With Stillinger-Weber (force field), we obtain for wurtzite HgTe [P63mc] a volume of 33.7 Å³ per atom. Measurements on HgTe (F-43m) find a volume of 33.85 Å³/atom (diffraction). Calculations on the HfCrSi(001) surface [Pnma] (film thickness 11.7 Å) with HSE06 yield a theoretical band gap of 0.00 eV. Calculations on Br$_{2}$ICl [C2/m] with rev-vdW-DF2 yield a volume of 32.0 Å³ per atom. Calculations on a neutral missing Se atom (site 1 of 3) in La$_{8}$As$_{3}$Se$_{5}$ [R$\bar{3}$m] (calculated in a cell of 32 atoms) with OFR2 yield a density of states within about 0.4 eV of the Fermi level of 0.536 states/eV per atom. With r2SCAN+D3(BJ), we obtain for a nanosheet of HfZr$_{2}$S$_{3}$Te$_{3}$ [P1] (3L) an ionization potential of 5.12 eV. Calculations on GdAgSi [P$\bar{6}$2m] with HSE06 yield a density of states within about 0.4 eV of the Fermi level of 0.134 states/eV per atom, a spin polarisation near the Fermi level of 8.27 % and a largest spin moment on one atom of 7.090 μB. Calculations on the ordered Hf$_{0.75}$Ti$_{0.25}$P(11$\bar{2}$0) surface [P3m1] (film thickness 3.6 Å) with SevenNet-0 (machine-learned potential) yield a surface energy of 1.50 J/m². With HSE12, we obtain for the (110) surface of AgCu3 [P4/mmm] (5.7 Å film) a theoretical band gap of 0.00 eV. Calculations on Al substituting for Hg (site 2 of 2) in CuHgSeBr [Pmma] (site fraction 1/8) with PBEsol yield a substitution energy of -0.10 eV. Calculations on Cs2HfBr4ClI [I4mm] with PBEsol (remark: doubtful) yield a mean electron mass of 1.39 electron masses. Calculations on neutral H in an interstitial position in alpha-NbO$_{2}$ [I4$_{1}$/a] (calculated in a cell of 48 atoms) with HSE06 yield a theoretical widest gap near the Fermi level of 0.866 eV and a theoretical gap between filled and empty levels of 0.000 eV. When undoped NbO2 (I41/a) is measured, the band gap is 0.88 eV. Calculations on the YScPd(001) surface [Pnma] (film thickness 16.6 Å) with HSE06 yield a work function of 2.79 eV. With HSE12s, we obtain for the Mg$_{2}$Ni$_{3}$In(11$\bar{2}$0) surface [P6$_{3}$/mmc] (film thickness 7.6 Å) a density of states within about 0.2 eV of the Fermi level of 0.343 states/eV per atom. Calculations on UNI [P4/nmm] with r2SCAN+D3(BJ) yield an energy of formation of -1.75 eV per atom. Calculations on Nb$_{4}$Mo$_{2}$Si$_{3}$Ge [Amm2] with vdW-DF2 yield a density of states within about 0.4 eV of the Fermi level of 0.697 states/eV per atom and an energy of mixing from Nb2MoSi2 and Nb2MoGe2 in the P4/mbm structure of 2.058 meV/atom. With r2SCAN, we obtain for Rh$_{3}$Pt [Pm$\bar{3}$m] a lattice constant a of 3.835 Å. With HSE06, we obtain for Fe$_{3}$Al$_{4}$ [C2/m] a density of states within about 0.4 eV of the Fermi level of 0.214 states/eV per atom, a spin polarisation near the Fermi level of -17.40 % and a largest spin moment on one atom of 2.714 μB. With TM, we obtain for the YNbAsO(100) surface [P4/nmm] (film thickness 5.9 Å) a work function of 3.63 eV. With PBEsol, we obtain for the LaBiO$_{3}$(100) surface [Pnma] (film thickness 12.9 Å) an ionization potential of 5.34 eV. With LDA, we obtain for CsNa$_{2}$H$_{3}$ [Immm] a hole mass (harmonic mean over directions) of 0.269 m_e. With MACE-MPA-0 (machine-learned potential), we obtain for Fe$_{4}$Al$_{3}$ [I4/mmm] a shear modulus (Hill average) of 64.92 GPa, a Young's modulus (Hill average) of 166.2 GPa, an elastic constant C11 of 164.1 GPa, an elastic constant C12 of 111.3 GPa, an elastic constant C13 of 102.1 GPa and an elastic constant C33 of 175.9 GPa. Calculations on the ScZr$_{2}$Zn$_{3}$(110) surface [P4/mmm] (film thickness 9.3 Å) with PBEsol yield a work function of 4.04 eV. With HSE06+D3, we obtain for Ta2NbVS10 [Pm] a mean distance from Nb to its 5 nearest neighbours of 2.379 Å and a mean distance from Ta to its 5 nearest neighbours of 2.372 Å. Calculations on a (100) slab of SnAs (approximately 8 Å thick, with Ga on the outermost Sn sites) with r2SCAN yield a theoretical band gap of 0.00 eV.